First-principles data

- CoMo6Te6 in C2/m, monoclinic: r2SCAN+rVV10 (remark: the magnetic order is undecided) maximum local magnetic moment 1.84 μB, net magnetization 0.07 T, abs((N_↑ − N_↓)/(N_↑ + N_↓)) at EF 8 %, energy by which FM order is favored over the best competing order 2 meV per magnetic atom
- AsTeO4Br in Pmn2_1, orthorhombic: r2SCAN+rVV10 D_calc 4.30 g cm⁻³, cohesive energy 3.65 eV per atom
- Cu2SiO3 in P2_1, monoclinic: DFT-r2SCAN heat of formation -1.72 eV per atom
- Sn2GeSi in R3m, rhombohedral: DFT-r2SCAN net magnetic moment μ 0.00 Bohr magnetons per atom
- YCo in Pnma: DFT-r2SCAN energy by which the lowest altermagnetic ordering is favored over its best non-AM competitor -2.0 meV per magnetic atom
- Si3BN5 in P6_3/mmc, hexagonal: DFT-r2SCAN cell volume per atom 9.7 A^3/atom
- Fe5Sn7 in I4mm, tetragonal: DFT-r2SCAN D_calc 7.88 g cm⁻³, energy relative to competing phases 156 meV/atom, cohesive energy 3.69 eV per atom, total DOS at the Fermi energy 0.51 per eV per atom
- Ni3GeO5 in C2/m, monoclinic: r2SCAN+U net magnetic moment μ 0.00 Bohr magnetons per atom
- YAl3N4 in Cm, monoclinic: DFT-r2SCAN heat of formation -1.44 eV per atom
- B2 RbF: r2SCAN, harmonic r2SCAN-calculated lowest optical vibrational frequency at Γ (minus sign for imaginary modes) 130 1/cm, r2SCAN wavenumber of the highest optical mode at Γ excluding the non-analytical term 130 1/cm, softest cell-doubling zone-boundary phonon in r2SCAN (imaginary frequencies given as negative) 25 1/cm, frequency of the leading phonon instability in r²SCAN (negative, 0 if no mode is unstable) 0 1/cm, ω_max (r2SCAN) 270 1/cm, avg. phonon freq. (DFT, r2SCAN) 129 1/cm [experiment: RbF (Fm-3m): highest zone-centre phonon 156 cm⁻¹ (far-infrared reflection)]
- Hf2CuSi3 in P21/m: DFT-r2SCAN heat of formation -0.51 eV per atom
- ScIn3S6 in I-4m2, tetragonal: r2SCAN+rVV10 D_calc 4.13 g cm⁻³, energy relative to competing phases 16 meV/atom, cohesive energy 4.18 eV per atom
- Fe17O24 in Pm, monoclinic: r2SCAN+U net magnetic moment μ 0.00 Bohr magnetons per atom
- HgCdO2 in C2/m, (11-1) surface: r2SCAN+rVV10 valence band maximum below the vacuum level 5.48 eV
- Tc2ZnSi3 in C2/c, monoclinic: DFT-HSE06 computed energy gap 0.79 eV
- Mg2MoSe3 in P1, triclinic: r2SCAN+rVV10 (remark: the magnetic order is undecided) maximum local magnetic moment 1.57 μB, net magnetization 0.00 T
- FeCuAsI in P21/m: r2SCAN+rVV10 maximum local magnetic moment 2.50 μB, net magnetization 0.00 T, abs((N_↑ − N_↓)/(N_↑ + N_↓)) at EF 0.00 %, energy by which FM order is favored over the best competing order -36 meV per magnetic atom
- NaMo4O12 in I-42m, tetragonal: r2SCAN+U elastic shear modulus 62.4 GPa, E-modulus 145 GPa
- MgPo in Fm-3m, cubic: r2SCAN+rVV10 energy of the zinc blende (B3) polymorph relative to this phase -34 meV/atom
- Al2O3 in Pna2_1, orthorhombic, start: r²SCAN: G0W0 from r2SCAN minimum over k of Ec(k) − Ev(k) in r2SCAN-based G0W0 8.56 eV, r2SCAN-based G0W0 direct–fundamental gap difference 0.00 eV [experiment: Al2O3 (α, R-3c): band gap 8.8 eV (direct)]
- SrCaGe2O6 in Pmn2_1, orthorhombic: DFT-HSE06 computed direct band gap 3.03 eV, computed energy gap including spin-orbit interaction 3.03 eV
- La2WO5(O2) in C2/c, monoclinic: r2SCAN+rVV10 heat of formation -2.93 eV per atom
- MgAuAs in Pnma: DFT-r2SCAN elastic shear modulus 27 GPa, E-modulus 72 GPa
- Mn3ZrS5 in C2/m: r2SCAN+rVV10 cell volume per atom 17.7 A^3/atom